Crystal; Space group; Theory; Remark; Result; expt.
Rb₂Li₂ZrTe₄; No. 132; r²SCAN; -; ε(0) 8; -
TlRhSe₂; No. 166; r2SCAN+rVV10; -; total magnetic moment per atom 0.0 μB/atom; -
Na₂LiI₅; No. 12; r2SCAN+rVV10; -; "mass density 4.08 g/cm³; energy above the lowest-energy combination of other phases 31 meV/atom; E_coh 2.44 eV per atom"; -
MgGa₂Te₄; No. 82; r²SCAN; -; high-frequency dielectric constant 7.74; -
MgGaAlSe4; I-4; r2SCAN+rVV10; without LO-TO splitting; highest phonon wavenumber at q = 0 (without LO–TO splitting) 368 cm^-1; -
CaAl2P2; P63/mmc; r2SCAN+rVV10; -; computed bandgap energy 0.5 eV; -
TlAgTe; No. 62; r2SCAN, of the electrons alone, at long wavelengths; -; "refr. index 3.837; n_max − n_min 0.298"; -
PbCuSF; No. 129; r2SCAN+rVV10; -; volume 17 Å³/atom; -
NaLaW₂O₈; No. 82; r²SCAN; -; E_f -2.8 eV per atom; -
MgB₂N₂; No. 166; HSE06; -; computed minimum direct energy gap 5.58 eV; -
Tl₄PbTe₃; No. 140; r2SCAN+rVV10; -; volume 32 Å³/atom; volume = 31.96 Å³/atom (diffraction)
SnGeSe₃; No. 36; r2SCAN+rVV10; -; "frequency of the softest optical mode at the Brillouin-zone center 15 cm^-1; highest Γ-point phonon frequency including LO–TO splitting 309 cm^-1"; -